Benchmark for Pb2LuAl3O8 (Pn-3m)

Volume: calculated: r2SCAN meta-GGA 14.85 Å³/atom | experiment: 14.59 Å³/atom (diffraction)